## K2Cu2SeS in C2/m, monoclinic
DFT-PBEsol results
volume: 22.3 Å³/atom

## ZrSeH2 in R3m
DFT (r2SCAN) results
volume: 12.4 Å³/atom

## Ca2ScRuO6 (calcium scandium ruthenium oxide) in Fm-3m, cubic
mBEEF results
remark: not the ground state
volume: 12.4 Å³/atom

## rock salt CsF, +1.6% uniaxial strain along [001]
DFT-PBEsol results
volume: 26.7 Å³/atom
measured: unstrained CsF (Fm-3m): volume 27.11 Å³/atom (diffraction)

## Hf2TaCN2 in I4/mmm, tetragonal
DFT-PBEsol results
volume: 11.3 Å³/atom

## In3AlP3Sb in R3m, rhombohedral
DFT (r2SCAN) results
volume: 26.4 Å³/atom

## Ag2HgSiSe3Te in Cm, monoclinic, +0.75% biaxial strain in the (001) plane
DFT-PBEsol results
volume: 26.4 Å³/atom

## InAl7N5AsP2 in Pm, monoclinic, -1% uniaxial strain along [010]
hybrid DFT (HSE06) results
volume: 14.3 Å³/atom

## ReRuRhGe in F-43m
vdW-DF2 results
volume: 15.9 Å³/atom

## 4H-SiC
DFT-PBEsol results
volume: 10.3 Å³/atom
measured: SiC (24-layer polytype, R3m): volume 10.37 Å³/atom (diffraction)

## BeMgSn2As4 (beryllium magnesium tin arsenide) in I-42m, tetragonal
DFT-PBEsol results
volume: 24.5 Å³/atom

## Ba2Se2S in P-1
TM results
volume: 32.3 Å³/atom

## Sr3Al2As4 (strontium aluminum arsenide) in C2/c, monoclinic, +1.5% biaxial strain in the (100) plane
DFT (r2SCAN) results
volume: 27.5 Å³/atom

## Cd4SSeTe2 in P-42m, tetragonal
PET-MAD-S 1.6 (machine-learned potential) results
volume: 31.0 Å³/atom

## Mo2BSn in P63/mmc, hexagonal
DFT (r2SCAN) results
volume: 15.0 Å³/atom

## Cd2Hg2SeS2Te in Pm, monoclinic
Stillinger-Weber (force field) results
volume: 27.7 Å³/atom

## Ba2ZnWSe6 (barium zinc tungsten selenide) in Fm-3m, cubic
DFT (r2SCAN) results
volume: 26.2 Å³/atom

## MgHfN2 (magnesium hafnium nitride) in R-3m, rhombohedral, -1% uniaxial strain along [0001]
DFT-PBEsol results
volume: 11.1 Å³/atom

## Sr2PtH4 (strontium platinum hydride) in I4/mmm, tetragonal, -2% biaxial strain in the (001) plane
DFT (r2SCAN) results
volume: 14.2 Å³/atom

## AlScIrPt intermetallic in F-43m, cubic
DFT (r2SCAN) results
volume: 15.5 Å³/atom

## LiInSi2O6 in C222, orthorhombic
hybrid DFT (HSE06) results
volume: 14.4 Å³/atom
measured: LiInSi2O6 (C2/c): volume 11.19 Å³/atom (diffraction)

## AuAlS2 (gold aluminum sulfide) in R-3m, rhombohedral, +1% biaxial strain in the (0001) plane
DFT (r2SCAN) results
volume: 19.7 Å³/atom

## MgO (magnesium oxide) in R3m, rhombohedral
BEEF-vdW results
volume: 12.3 Å³/atom
measured: MgO (Fm-3m): volume 9.31 Å³/atom (296 K, diffraction)

## RuB (ruthenium boride) in P63/mmc, hexagonal
DFT (r2SCAN) results
volume: 10.1 Å³/atom

## HfCuAl intermetallic in P4/nmm, tetragonal
AM05 results
volume: 16.3 Å³/atom

## Sc2SnC in R-3m
SevenNet-0 (machine-learned potential) results
volume: 18.4 Å³/atom

## M'-type YTaO4
SOGGA11 results
remark: doubtful: this method may have relaxed the cell to another structure than the given one
volume: 13.3 Å³/atom
measured: volume 12.21 Å³/atom (diffraction)

## GeSi6C in R3m, rhombohedral, +2.4% uniaxial strain along [1-100]
HSEsol results
volume: 18.0 Å³/atom

## Ca3La2 in R-3m
PET-OMat-S (machine-learned potential) results
volume: 40.2 Å³/atom

## V4C3 (vanadium carbide) in Cmmm, orthorhombic
GFN1-xTB (tight binding) results
volume: 9.7 Å³/atom

## K2NaLiTeSe in I212121, orthorhombic
DFT (r2SCAN) results
volume: 29.9 Å³/atom

## WMo3 in Immm
LAK results
volume: 16.4 Å³/atom